* PbMg7S6Se2 (space group P3m1), at the lattice parameters of CdMg7S6Se2: r2SCAN+rVV10 hole mass (harmonic mean over directions) 3.453 m_e
* SrMgHg2In2 (space group P-3m1), at the lattice parameters of SrMgAg2In2: r2SCAN+SOC calculated band gap 0.0 eV
* UAsSe (space group P4/nmm): r2SCAN net moment 0.9 μB/atom; vs expt.: saturation moment per atom = 0.43 μB (4.2 K, spontaneous moment from easy-axis magnetisation)
* Sc4Co3 (space group R-3m): AM05 density of states within about 0.2 eV of the Fermi level 0.612 states/eV per atom
* CdPbHg4Se2Te4 (space group C2): HSE06 calculated band gap 1.8 eV
* RbCuCoTe2 (space group I-4m2): MACE-MPA-0 (machine-learned potential) volume 28 Å³/atom
* MnRh5Ag2 (space group I4/mmm): r2SCAN (remark: not the ground state) volume 15 Å³/atom
* Ti7FeN2 (space group Fm-3m): PBEsol (remark: not the ground state) calculated band gap 0.0 eV
* LaCu6As2 (space group P4/mmm): HSE06 density of states within about 0.2 eV of the Fermi level 0.241 states/eV per atom
* Ta4MoSSe9 (space group R3m), -1.2% (0001) biaxial strain: rev-vdW-DF2 density of states within about 0.4 eV of the Fermi level 0.526 states/eV per atom
* CaGdIrPt (space group Amm2): MACE-MPA-0 (machine-learned potential) volume 23 Å³/atom
* TaNbO5 (space group Pm): PET-OMAD-S (machine-learned potential) volume 14 Å³/atom